Simulation summary

When K2CuVS4 (Fddd, #70) is calculated with HSE06, the computed band gap is 2.30 eV.

We ran r2SCAN with independent particles and HSE06's gap on clinopyroxene CaZnGe2O6 (C2/c, #15) and found that its Abbe number Vd is 47.2, its spread of the absorption onset energy E_onset between polarisations is 0.34 eV, its high-frequency dielectric constant ε∞ in the independent-particle approximation is 3.22, its theoretical maximum solar cell efficiency for a film 500 nm thick is 0.0 % and its α(589 nm) is 0.00 per μm.

When Ba8In8O19 (Cm, #8) is calculated with PBE0, the static k value is 16.1.

We ran r2SCAN on Li2MgIn8 (P4/mmm) and found that its modulus of rigidity (G) is 12 GPa and its E is 33 GPa.

When ordered Hg0.5Cd0.5Te (R3m, #160) is calculated with HSE06, the computed band gap is 0.54 eV.

When Sc4TaRu5(105) surface (P4/mmm, #123) is calculated with r2SCAN, the WF is 4.14 eV.

Experimentally, CaGe(PO4)2 (C2/c) has a volume of 11.48 Å³/atom (293 K, diffraction). We ran r2SCAN on CaGe(PO4)2 (C2/c, #15) and found that its average volume per atom is 11.5 Å³ per atom.

We ran r2SCAN, for the best-conducting or the mean polarisation on TiTa5C6 (C2/m, #12) (remark: above a zero of ε1 at 2.38 eV that is too damped to count) and found that its first plasmon energy Ep (best-conducting or mean polarisation) is 23.97 eV.